Calculations on Al2TeO6 (P-421m, no. 113) with PBEsol+D3 yield a calculated band gap of 0.00 eV.

Calculations on CaVS3 (P4mm, no. 99) with DFT (PBE) yield a mean atomic volume of 22.8 Å^3/atom.

Calculations on beta-silicon carbide ((111) in-plane biaxial strain of +2%) with DFT (PBEsol) yield a mean atomic volume of 10.7 Å^3/atom. When unstrained SiC (F-43m) is measured, the volume is 10.35 Å³/atom (diffraction).

Calculations on ordered Sc0.5In0.5N (P4/mmm, no. 123) with DFT (PBEsol) yield a bulk modulus of 196 GPa.

Calculations on ordered MnPS1.5Se1.5 (R3, no. 146) ((0001) in-plane biaxial strain of +0.5%) with r2SCAN+rVV10 yield an a-axis lattice constant of 6.229 angstrom, a unit-cell edge length c of 19.64 angstrom, a theoretical density of 3.811 g/cm³, an avg. NN distance rNN of 2.213 angstrom, a shortest Mn–X distance (X in the first shell) of 2.614 angstrom and a longest Mn bond length in the first coordination shell of 2.719 angstrom.

With HSE06@PBE, we obtain for zirconium trisulfide (ZrS3) (P21/m, no. 11) a calculated band gap of 2.15 eV. Experimentally, it has an optical gap of 2.17 eV (monoclinic, single crystal, optical transmission).

With PET-OMat-S (machine-learned potential), we obtain for Sc2InN3 (I4/mmm, no. 139) a mean atomic volume of 12.1 Å^3/atom.

With PET-MAD-S 1.6 (machine-learned potential), we obtain for LiAuO (Fddd, no. 70) (pressurized to 10 GPa) a mean atomic volume of 11.6 Å^3/atom.